{"formula": "ZnTiGa2", "sg": "P4/mmm, #123", "xc": "PET-MAD-S 1.6 (machine-learned potential)", "formation enthalpy [eV per atom]": -0.40}
{"formula": "Ga2AlN3", "sg": "P3m1", "case": "+2% biaxial strain in the (0001) plane, other dimensions held", "xc": "PBE0", "calculated minimum direct energy gap [eV]": 4.264, "measured": "Ga2AlN3 (alloy, P63mc): band gap = 4.09 eV (film, photoluminescence peak)"}
{"formula": "Mg3Lu4Ga", "sg": "P4/mmm, #123", "xc": "PET-OMAD-S (machine-learned potential)", "V/N [Å³ per atom]": 23.5}
{"formula": "Rb2Au2SeS5", "sg": "C2", "xc": "r2SCAN meta-GGA", "V/N [Å³ per atom]": 28.8}
{"formula": "C3H9ISn", "sg": "P2_1/m, #11", "xc": "r2SCAN+D3(BJ)", "V/N [Å³ per atom]": 13.5}
{"formula": "Pt2Se3", "sg": "R-3m", "case": "-1% biaxial strain in the (0001) plane", "xc": "r2SCAN+D3(BJ)", "V/N [Å³ per atom]": 20.0}
{"formula": "LiCuIn2Se4", "sg": "I-42m, #121", "xc": "MACE-MPA-0 (machine-learned potential)", "V/N [Å³ per atom]": 26.0}
{"formula": "K3Ba6SbAs2O3", "sg": "C2/m, #12", "xc": "HLE16", "mh* (harmonic average over directions) [mₑ]": 0.507}
{"formula": "Sc4RhPd2Ga", "sg": "R-3m", "xc": "MACE-MPA-0 (machine-learned potential)", "wavenumber of the lowest-lying optical phonon at the Brillouin zone centre (negative if imaginary) [cm^-1]": 66.65}
{"formula": "C18Br6", "sg": "Fdd2, #43", "case": "P = 3 GPa", "xc": "evGW@r2SCAN", "calculated Eg [eV]": 2.52}
{"formula": "VW3", "sg": "Immm, #71", "case": "ε_biax = -2.4% in the (010) plane", "xc": "SevenNet-l3i5 (machine-learned potential)", "V/N [Å³ per atom]": 15.2}
{"formula": "Hf6CSb", "sg": "R-3, #148", "xc": "GGA-PBEsol", "calculated Eg [eV]": 0.00}
{"formula": "In3BSb4", "sg": "P4/mmm, #123", "xc": "r2SCAN meta-GGA", "remark": "doubtful", "DOS near EF (about ±0.2 eV) [states/eV per atom]": 0.453}
{"formula": "Mg2Pd6B", "sg": "Fm-3m, #225", "case": "+3% axial strain in the [110] direction", "xc": "HSE06 hybrid DFT", "calculated Eg [eV]": 0.00}
{"formula": "Ba2MnB2O6", "sg": "C2/m, #12", "case": "moments aligned ferromagnetically", "xc": "MS1", "net magnetic moment μ [μB per atom]": 0.45}
{"formula": "MoRu4Al3", "sg": "Fmmm, #69", "xc": "r2SCAN meta-GGA", "DOS near EF (about ±0.4 eV) [states/eV per atom]": 0.397}
{"formula": "elemental nitrogen (N)", "sg": "P-1, #2", "case": "P = 3 GPa", "xc": "HSE06+BSE", "exciton binding energy (lowest direct state) [eV]": 4.664, "lowest optically allowed excitonic transition energy [eV]": 7.436, "refractive index at 589 nm including excitonic effects": 1.529, "measured": "N2 (solid) at ambient pressure: refractive index = 1.22 (4 K)"}
{"formula": "Sc3PtAu2", "sg": "P4/mmm, #123", "xc": "r2SCAN meta-GGA", "remark": "doubtful", "DOS near EF (about ±0.2 eV) [states/eV per atom]": 0.651}
{"formula": "HfCuGa2", "sg": "Cmcm, #63", "xc": "GGA-PBEsol", "V/N [Å³ per atom]": 15.4}
{"formula": "TiIr2Al", "sg": "Fm-3m", "xc": "r2SCAN meta-GGA", "formation enthalpy [eV per atom]": -0.98}
{"formula": "iridium monoboride (IrB)", "sg": "P-6m2, #187", "xc": "r2SCAN meta-GGA", "V/N [Å³ per atom]": 10.8}
{"formula": "C14Cl8S2", "sg": "P2_1/c, #14", "xc": "HSE06+D3", "mean first-shell distance ⟨R⟩ for the Cl site [Å]": 1.700}
{"formula": "Mg2SiGeO6", "sg": "P1", "case": "+0.75% uniaxial strain along [001]", "xc": "GLLB-SC", "calculated minimum direct energy gap [eV]": 2.873}
{"formula": "Cs3MoO3Br3", "sg": "R3, #146", "xc": "PET-MAD-S 1.6+D3(BJ) (machine-learned potential)", "V/N [Å³ per atom]": 30.0}
{"formula": "Au2Ag6As", "sg": "Immm, #71", "case": "constrained to the Au2Ag6Sb lattice", "xc": "GGA-PBEsol", "bulk modulus [GPa]": 98}
{"formula": "Hf2PtS6", "sg": "P-3m1, #164", "xc": "rev-vdW-DF2", "average electron effective mass [mₑ]": 0.55}
{"formula": "tau-manganese aluminum", "xc": "MACE-MPA-0 (machine-learned potential)", "remark": "doubtful: it relaxed to a cell whose proportions differ from the given one's by over 8%", "VRH shear modulus G [GPa]": 80.06, "Hill-averaged Young's modulus [GPa]": 203.1, "c11 [GPa]": 246.4, "c12 [GPa]": 67.98, "c13 [GPa]": 121.8, "c33 [GPa]": 199.8}
{"formula": "Re2Se3Te", "sg": "P-6m2", "xc": "DFT-LDA", "DOS near EF (about ±0.4 eV) [states/eV per atom]": 0.947, "max. atomic spin moment ms [Bohr magnetons]": 0.000, "spin polarization around the Fermi energy [%]": 1.97}
{"formula": "Pt4CuAl3", "sg": "P2/m, #10", "xc": "vdW-DF-cx", "formation enthalpy [eV per atom]": -0.81}
{"formula": "LiYTi2O6", "sg": "R3, #146", "case": "constrained to the LiScTi2O6 lattice", "xc": "GGA-PBEsol", "remark": "doubtful", "average electron effective mass [mₑ]": 2.36}
{"formula": "ordered GaTeCl0.5Br0.5", "sg": "Cm, #8", "xc": "HSE06+D3", "theoretical density [g/cm^3]": 4.169, "mean distance to the closest neighbouring atom [Å]": 2.368, "unit-cell edge length a [Å]": 15.22, "unit cell dimension b [Å]": 4.086, "lattice constant c [Å]": 6.547, "β (conventional cell) [°]": 93.89}
{"formula": "Sr2LiAuO4", "sg": "P4/mmm, #123", "xc": "r2SCAN meta-GGA", "average electron effective mass [mₑ]": 1.09}